compound; space group; system; theory; result; measured
tetragonal AgZn2GaSe4; I-42m; -; Boltzmann equation in r²SCAN+rVV10; "share of the lattice thermal conductivity that is tunnelling between modes at 300 K by the Boltzmann equation in r2SCAN 4.16 %; ratio of the lattice thermal conductivity in r2SCAN with dispersion forces at 300 K in the best direction to that in the worst 1.1; lattice thermal conductivity in r2SCAN with dispersion forces at 300 K in the worst direction 2.86 W/(m K); mean width of the phonons, as a share of their frequency, in r2SCAN with dispersion forces at 300 K 2.3 %; mean lattice thermal conductivity at 300 K by the Boltzmann equation in r2SCAN 3.05 W/(m K)"; -
tetragonal Ba2AmZrO6; P4/mmm; -; r²SCAN; formation energy -3.30 eV per atom; -
tetragonal AgHg2AlTe4; I-4; -; r²SCAN; calculated band gap 0.46 eV; -
hexagonal Ba3In; P6_3/m; -; r²SCAN; volume 48.5 Å³ per atom; -
rhombohedral ordered Mg0.5Hg0.5O; R-3m; -; G0W0 from r²SCAN; "electrons' onset of fast impact ionisation by G0W0 6.26 eV; calculated band gap by G0W0, as the ionisation rates use it 3.69 eV; holes' onset of fast impact ionisation by G0W0 6.5 eV; lifetime of electrons 15 eV above the conduction bottom by G0W0 1.51 fs"; -
monoclinic Fe6Ga2Al; C2/m; -; r²SCAN; "shear modulus 57 GPa; Young's modulus 153 GPa"; -
monoclinic CaBe2Se3(010) slab; Cc; -; r²SCAN; surface energy 0.40 J/m²; -
tetragonal ordered Hf0.75Ti0.25O2; I-42m; -; r²SCAN+rVV10; "density 9.11 g/cm³; energy above competing phases 29 meV/atom; cohesive energy 7.69 eV/atom"; -
orthorhombic Y3Co2Ge7; Cmmm; -; r²SCAN; "density 6.82 g/cm³; energy above competing phases 22 meV/atom; cohesive energy 4.66 eV/atom; states at Fermi level 0.49 per eV per atom"; -
rhombohedral ScTiN2; R-3m; -; r²SCAN, from the optical spectrum; plasma energy of the free electrons 5.74 eV; -
rhombohedral Ba6In2O; R-3; -; r²SCAN; calculated band gap 0.00 eV; -
Y(OH)S; P21/m; -; r²SCAN; formation energy -2.28 eV per atom; -
Ta2N; P-31m; -; r²SCAN; bulk modulus 302 GPa; Ta2N (phase not stated): bulk modulus 360 GPa
tetragonal CuHg2AlS4; I-4; temperature: 300; PBEsol; lattice thermal conductivity along c at 300 K by the Boltzmann equation in PBEsol 1.17 W/(m K); -
rhombohedral ordered MgSe0.5S0.5; R-3m; temperature: 300; Boltzmann equation in r²SCAN+rVV10; "mean lattice thermal conductivity at 300 K by the Boltzmann equation in r2SCAN 6.08 W/(m K); lattice thermal conductivity in its worst direction at 300 K by the Boltzmann equation in r2SCAN 6.06 W/(m K); ratio of the best direction's lattice thermal conductivity to the worst's at 300 K by the Boltzmann equation in r2SCAN 1.00; mean width of the phonons, as a share of their frequency, at 300 K by the Boltzmann equation in r2SCAN 2.00 %; share of the lattice thermal conductivity that is tunnelling between modes at 300 K by the Boltzmann equation in r2SCAN 3.00 %"; -
orthorhombic TaO(AsO4); Pnma; -; HSE06; formation energy -2.13 eV per atom; -
tetragonal ZnInGaSe4; I-4; -; r²SCAN+rVV10; bulk modulus 44 GPa; -
trigonal Ba5Nb4O15; P-3m1; -; HSE06; "calculated least direct gap 4.16 eV; calculated band gap with spin-orbit coupling 4.12 eV"; smallest direct gap 3.9 eV (powder, diffuse reflectance), band gap 3.85 eV (layered perovskite)
orthorhombic YNiIn2(170) slab; Cmcm; non-spin-polarized; r²SCAN; surface energy 1.14 J/m²; -
orthorhombic ThRhC2; Amm2; -; r²SCAN; "shear modulus 78 GPa; Young's modulus 205 GPa"; -
orthorhombic HoPtGe; Pnma; -; isotropic Eliashberg theory in PBEsol; superconducting temperature by isotropic Eliashberg theory 0.7 K; -
monoclinic Mg3Te2Se; Cc; -; r²SCAN+rVV10; "density 3.67 g/cm³; energy above competing phases 18 meV/atom; cohesive energy 3.35 eV/atom"; -
orthorhombic LaAu; Cmcm; -; r²SCAN; bulk modulus 70 GPa; -
CsCl-type NdMg; -; -; r²SCAN+rVV10; volume 29.1 Å³ per atom; volume 28.96 Å³/atom (diffraction)